DFT results

hafnium titanium silicide HfTiSi (space group #46) by HSE06 (remark: doubtful: it includes the strain energy of another functional's geometry) → enthalpy of formation -0.74 eV/atom
La2W4Si3GeC2 (space group #107) by PBEsol → B0 189 GPa
strontium zinc oxide SrZnO2 (space group #62), pressure: 12 GPa by PBEsol (remark: without LO-TO splitting) → highest Γ-point phonon frequency 617 cm-1
intermetallic TaV2Pd2 (space group #69) by rev-vdW-DF2 → average DOS within approximately ±0.4 eV of the Fermi level 0.988 states/eV per atom
intermetallic NbNi2 (space group #227) by HSE06 → lowest zone-center optical phonon frequency (negative if imaginary) 51.83 cm-1
sodium lutetium telluride NaLuTe2 (space group #166) by r2SCAN → calculated density 6.138 g/cm3, mean nearest-neighbor separation 3.086 Å, cell parameter a 4.347 Å, length of lattice vector c 22.48 Å, ⟨dNN⟩ (Na site, 6-fold coordination) 3.230 Å
Cu2C (space group Fm-3m) by PBEsol+SOC → volume per atom 9.9 Å³ per atom
Ba2Te2Se3S (space group #42) by HSE06 (remark: doubtful: the cell and its end members may not have kept one structure) → enthalpy of mixing ΔH_mix from the P4mm end members BaTeSe2 and BaTeS2 6.985 meV atom⁻¹
niobium vanadium boride NbVB8 (space group #12) by r2SCAN → average DOS within approximately ±0.2 eV of the Fermi level 0.317 states/eV per atom
zirconium tungsten nitride Zr2WN (space group #194) by PET-OMAD-S (machine-learned potential) → enthalpy of formation -0.71 eV/atom
Sr2CAs2ClBr (space group #8), -1.5% axial strain in the [010] direction by r2SCAN → volume per atom 29.6 Å³ per atom
cesium thorium gold telluride Cs2ThAu2Te4 (space group #12) by HSE06 → calculated min. direct gap 1.412 eV
TeO3 (space group R-3c), -0.8% biaxial strain in the (10-10) plane by HSE03 → calculated min. direct gap 2.834 eV
Pb5Se3Te2 (space group #71), pressure: 2 GPa by GFN1-xTB (tight binding) → volume per atom 27.0 Å³ per atom
CrSi2-type TaGe2, pressure: 15 GPa by r2SCAN → (V − V0)/V0 -7.485 %
intermetallic NbVW (space group #74) by r²SCAN+SOC → average DOS within approximately ±0.2 eV of the Fermi level 0.462 states/eV per atom
scandium tin nitride ScSnN (space group #187) by r²SCAN-L → volume per atom 17.5 Å³ per atom
Ga2NSb (space group Pmc21), +1.2% uniaxial strain along [100] by r2SCAN → average DOS within approximately ±0.2 eV of the Fermi level 0.160 states/eV per atom, E_strain 0.820 meV atom⁻¹, tension-positive uniaxial stress 1.162 GPa
TiCu4 (space group I4/m) by PBEsol → enthalpy of formation -0.10 eV/atom; vs experiment: TiCu4 (Pnma): formation enthalpy = -27.65 kJ/mol, or -0.05731 eV/atom (calorimetry)
Li2Ca2PAs (space group P-6m2) by CAM-B3LYP → calculated min. direct gap 5.064 eV
intermetallic TaRuCo (space group #194), pressure: 3 GPa by PET-OMat-S (machine-learned potential) (remark: without LO-TO splitting) → highest Γ-point phonon frequency 251 cm-1
intermetallic Nb8Ni3Ru (space group #12), ε_biax = -3% in the (001) plane, all other strains zero by HSE06 → calculated E_gap 0.00 eV
Z-phase NbCrN by HSE06 → volume per atom 10.9 Å³ per atom; vs experiment: volume = 11.36 Å³/atom (diffraction)
intermetallic Ag3Cu (space group #123) by LDA → calculated E_gap 0.00 eV